Computed values

Calculations on Cs2BeSiH6 in P3m1 with G0W0 with spin-orbit coupling yield a calculated band gap of 5.58 eV. With HSE06, we obtain for rhombohedral Ti3WP2O12 in R-3c, No. 167 a calculated band gap of 2.93 eV. Calculations on CsCuHfSe3 in P21/m with HSE06 yield a calculated band gap of 1.26 eV. Experiment gives CsCuHfSe3 (Cmcm) a band gap of 1.2 eV (powder, diffuse reflectance). With DD-r2SCANH, we obtain for Be3(PO4)2 in R3 a calculated band gap of 10.51 eV. Calculations on CaTa2O4 in P-6m2 with HSE06 yield a calculated band gap of 2.01 eV. Calculations on triclinic Ac6Si2O3N6 in P-1, No. 2 with r2SCAN+rVV10 yield a calculated band gap of 0.82 eV. With HSE06, we obtain for orthorhombic SrAg2Sn2Cl8 in Pnn2, No. 34 a calculated band gap of 3.99 eV. Calculations on orthorhombic Au2SiS3 in Fmmm, No. 69 with HSE06 yield a calculated band gap of 2.13 eV. Calculations on tetragonal Al4CO4 (aluminium tetraoxycarbide) in I-4, No. 82 with HSE06 yield a calculated band gap of 4.54 eV. Calculations on orthorhombic Ru3ZnGe2 in Cmmm, No. 65 with r2SCAN yield a calculated band gap of 0.00 eV. Calculations on GdAl23Ge6O48 in Pm with HSE06 yield a calculated band gap of 5.55 eV. Calculations on rhombohedral CuGePSe in R3m, No. 160 with r2SCAN yield a calculated band gap of 0.00 eV.